Computed values

aluminum antimonide (AlSb) in F-43m by AM05 → volume 29.3 Å³ per atom; vs experiment: volume 28.86 Å³/atom (diffraction)
FeV3 in Pm-3n, under biaxial strain of -2.25% in the (001) plane, other dimensions fixed by TM → density of states within about 0.2 eV of the Fermi level 0.765 states/eV per atom, energy relative to the unstrained cell 20.88 meV/atom, mean in-plane stress, positive in tension -13.36 GPa
Ni3Ta in P6_3/mmc by optB88-vdW → density of states within about 0.2 eV of the Fermi level 0.512 states/eV per atom
wurtzite indium arsenide by r2SCAN → lattice constant a 4.310 Å, lattice constant c 7.084 Å, density 5.529 g/cm³, mean distance to the nearest neighbour 2.643 Å, mean distance from As to its 4 nearest neighbours 2.645 Å; vs experiment: a = 4.274 Å (wurtzite); InAs (sphalerite, F-43m): density 5.66 g/cm³
Cr4Ti4CN3 in I4mm by MACE-MPA-0 (machine-learned potential) → volume 10.5 Å³ per atom
Ga2Te2BrI in Cm by LDA (remark: without LO-TO splitting) → highest zone-center phonon 279 cm⁻¹
TiMgCs2Te4 in I-42m by r2SCAN (remark: without LO-TO splitting) → highest zone-center phonon 291 cm⁻¹
GaHf2Sb3 in P-4m2, 1.5 GPa by HISS (remark: without LO-TO splitting) → highest zone-center phonon 207 cm⁻¹
Sn2PbCdTe4 in P2/m by PET-OMAD-S (machine-learned potential) → lowest optical phonon at the zone centre (negative if imaginary) 23.58 cm⁻¹
Na2PbSnCl6 in R3 by r2SCAN → volume 28.7 Å³ per atom
Mn3MgSTe3 in C2 by r2SCAN → formation energy -0.81 eV per atom
IrCu2Ti in Fm-3m by HSE06 → density of states within about 0.2 eV of the Fermi level 1.118 states/eV per atom, mean Fermi velocity 3.156 10⁵ m/s